Computed values

Task: estimate the r²SCAN result for the point defect C_N (site 2 of 8) in TiGe3Si2N8 (Pm) (substitution level 1/24) (remark: doubtful: it includes the strain energy of another functional's geometry).
Answer: substitution energy 3.35 eV

Task: estimate the PBEsol result for MgZn3S3Se (Pm) (remark: doubtful).
Answer: hole mass (harmonic mean over directions) 0.384 m_e

Task: estimate the r2SCAN+SOC result for the point defect Si_Al in InAlO3 (R3c) (substitution level 1/8).
Answer: substitution energy 2.99 eV

Task: estimate the r²SCAN result for a (110) slab of chalcopyrite cadmium germanium arsenide (16.8 Å thin film).
Answer: ionization potential 5.19 eV

Q: What does PBEsol give for CrAu3 (Pm-3m)?
A: The density of states within about 0.2 eV of the Fermi level is 0.480 states/eV per atom, the mean Fermi velocity is 4.808 10⁵ m/s, the spin polarisation near the Fermi level is 5.36 %, the largest spin moment on one atom is 3.721 μB, the shear modulus (Hill average) is 31.37 GPa and the Young's modulus (Hill average) is 88.63 GPa.

Q: What does PBE give for a (10-10) slab of hexagonal diamond tin (P63/mmc) (H-passivated thin film, t = 8.0 Å)?
A: The ionization potential is 4.61 eV.

Task: estimate the PBE result for a (010) slab of HZO (Pc) (10.5 Å thin film).
Answer: electron affinity 3.21 eV

Q: What does PBEsol+D3(BJ) give for a sheet of In2SeS (P3m1) (1 layer) (remark: doubtful)?
A: The electron affinity is 4.82 eV.

Task: estimate the PBEsol result for the (100) surface of In5P3Sb2 (Imm2) (6.5 Å film).
Answer: electron affinity 4.56 eV

Task: estimate the PBE result for the (001) surface of rock-salt PbSe (Fm-3m) (15.2 Å film).
Answer: ionization potential 4.23 eV

Task: estimate the PBEsol result for a (111)-oriented film of Ag3Zn (t ≈ 9 Å, outermost Ag atoms replaced with Pt).
Answer: mean distance to the nearest neighbour 2.684 Å, height between the outermost atoms 6.890 Å and distance from a replaced site to the nearest atom of the rest of the film 2.597 Å

Q: What does PET-OMat-S (machine-learned potential) give for wurtzite aluminum antimonide (P63mc)?
A: The formation energy is -0.14 eV per atom.
Experiment gives AlSb (F-43m) a formation enthalpy of -50.4 kJ/mol, or -0.261 eV per atom.